Formula; Space group; System; experiment; Theory; Remark; Result
F6GeZr; Cmme, no. 67; -; -; SevenNet-0+D3(BJ) (machine-learned potential); without LO-TO splitting; highest Γ-point phonon frequency 448 cm-1
C3H6N8O; P21/c, no. 14; at 4 GPa; -; r²SCAN+D3(BJ); -; "d_max from N to its first coordination shell 1.381 angstrom; relative volume change -13.60 %"
δ-Al3Pd2; -; -; -; HSE06; -; formation energy from the elements -0.92 eV per atom
CdS6Zn5; R3, no. 146; +4.5% uniaxial strain along [11-20]; -; mBJ; -; calculated bandgap energy 3.33 eV
PbRhSc3SiY3; P-6, no. 174; -3.6% biaxial strain in the (0001) plane, other dimensions held; -; vdW-DF3-opt2; doubtful: the average over energy may be far from the value at the Fermi level itself, and can even change the other way; electronic DOS in a window of about ±0.2 eV centered on the Fermi energy 1.015 states/eV per atom
SnGeO4; I-4m2; -; -; PBEsol; -; "C33 229.3 GPa; C44 56.55 GPa; isotropic Poisson ratio (VRH) 0.330; polycrystalline longitudinal sound velocity 6.526 km/s; polycrystalline transverse sound velocity 3.287 km/s; θD from the mean sound velocity 477.3 K"
Mg3Si2Zn4; P-62m, no. 189; -; -; r2SCAN; -; formation energy from the elements -0.06 eV per atom
Cu2CdSnS4; Pmm2; -; -; PET-MAD-S 1.6 (machine-learned potential); -; formation energy from the elements -0.51 eV per atom
tetragonal tungsten(VI) oxide; P4/ncc, no. 130; +1.5% uniaxial strain along [001], other dimensions held; -; PBEsol; doubtful: the reference from which the result counts may be unsound; E(ε) − E(0) 0.220 meV atom⁻¹
CaK2MnO8V2; P-3m1, no. 164; -; -; N12; doubtful: it includes the strain energy of another functional's geometry; formation energy from the elements -2.18 eV per atom
AlGaInSb3; Cm, no. 8; -3% uniaxial strain along [001]; -; HSE06; -; "a 14.77 angstrom; unit cell dimension b 4.485 angstrom; cell length c 6.098 angstrom; ρ 5.208 g cm⁻³; average nearest-neighbour interatomic distance 2.679 angstrom; min. Sb–1NN distance 2.652 angstrom"
GaN8ScY6; P3m1, no. 156; -; -; revTPSS; -; "harmonic average of the effective mass of holes over crystal directions 0.311 m_0; median energy of optical transitions 5.069 eV"
Ag3S8Sc3V; R-3m, no. 166; -; -; PET-OMat-S (machine-learned potential); -; lowest ω_opt(Γ) (< 0 if imaginary) -30.28 cm-1
AsAu3H3La3P2; R3, no. 146; -; -; r2SCAN; -; "a 7.422 angstrom; cell length c 13.68 angstrom; ρ 8.760 g cm⁻³; average nearest-neighbour interatomic distance 2.157 angstrom"
AgF6Rb2Ru; Fm-3m, no. 225; -; -; revTPSS; -; "electronic DOS in a window of about ±0.2 eV centered on the Fermi energy 0.832 states/eV per atom; spin polarisation near the Fermi level -100 %; maximum local spin moment 0.819 μB"
CGe7; P-43m, no. 215; -1.6% biaxial strain in the (111) plane; -; GFN1-xTB (tight binding); -; calculated bandgap energy 0.00 eV
Co6Mn5Pt; Cmmm, no. 65; -; -; MACE-MPA-0 (machine-learned potential); without LO-TO splitting; highest Γ-point phonon frequency 257 cm-1
Ca2FeP2Ru3Si2; Cm, no. 8; -; -; mBEEF; doubtful: it includes the strain energy of another functional's geometry; total energy with respect to the C2-ordered phase -2.165 meV atom⁻¹
BiMn2Sb; R-3m, no. 166; -; -; PBEsol; -; "electronic DOS in a window of about ±0.2 eV centered on the Fermi energy 0.563 states/eV per atom; average Fermi velocity 5.470 10⁵ m/s; spin polarisation near the Fermi level -12.88 %; G_Hill 25.91 GPa; Hill-averaged Young's modulus 68.35 GPa; C11 96.40 GPa"
Li3NbS2Se2; Cmm2, no. 35; -0.8% biaxial strain in the (100) plane; -; HSE06; doubtful; harmonic average of the effective mass of holes over crystal directions 1.752 m_0
CoPdPt2; P4/mmm, no. 123; -; -; PET-OMat-S (machine-learned potential); -; lowest ω_opt(Γ) (< 0 if imaginary) 79.74 cm-1
Co3Mn2Ni5; P4/mmm, no. 123; -; -; optPBE-vdW; -; "electronic DOS in a window of about ±0.2 eV centered on the Fermi energy 1.317 states/eV per atom; spin polarisation near the Fermi level -17.34 %; maximum local spin moment 1.705 μB"
Mg3Se2Te3Zn2; Imm2, no. 44; -; -; MACE-MPA-0 (machine-learned potential); -; "G_Hill 16.34 GPa; Hill-averaged Young's modulus 43.47 GPa; isotropic Poisson ratio (VRH) 0.330; polycrystalline longitudinal sound velocity 3.944 km/s; polycrystalline transverse sound velocity 1.986 km/s; θD from the mean sound velocity 213.8 K"
CrIr5; Cmmm, no. 65; spins up-up-down; -; PBEsol; -; magnetic energy difference ΔE vs. the FM-start calculation 53.03 meV per Cr atom
CsCuSe3U; Cmcm, no. 63; -; a = 4.144 Å (153 K, on the paper's own axes); PBEsol; -; "a 4.037 angstrom; unit cell dimension b 15.81 angstrom; cell length c 10.50 angstrom; ρ 6.656 g cm⁻³; average nearest-neighbour interatomic distance 2.672 angstrom; min. U–1NN distance 2.781 angstrom"
tetracobalt nitride; Pm-3m, no. 221; at 4 GPa; -; PBEsol+DMFT; -; "highest long-lived on-site d-electron moment in the paramagnetic (PM) phase 1.711 μB; largest unscreened (instantaneous) d-shell local moment 1.909 μB"
CoO6TiY2; R-3, no. 148; -; -; PET-OMat-S (machine-learned potential); without LO-TO splitting; highest Γ-point phonon frequency 688 cm-1
In3Al2P3Sb2; Imm2; +1% uniaxial strain along [100], other dimensions held; -; MACE-MPA-0 (machine-learned potential); -; "E(ε) − E(0) 0.873 meV atom⁻¹; uniaxial stress σ (positive in tension) 1.011 GPa"
CoF6In; R-3, no. 148; -; -; PBEsol+SOC; -; "maximum local spin moment 3.099 μB; highest atom-resolved orbital moment mL in absolute value 0.269 μB"
FeRh2S4; P-1, no. 2; +1% uniaxial strain along [001]; -; HISS; -; magnetic moment per atom 0.00 μ_B/atom
Ti6AlSnC2; Fm-3m; -; -; r²SCAN+rVV10; -; calculated bandgap energy 0.00 eV
Mg2NaAlTe4; I-42m; -; -; r2SCAN; -; calculated direct gap Eg,dir 2.868 eV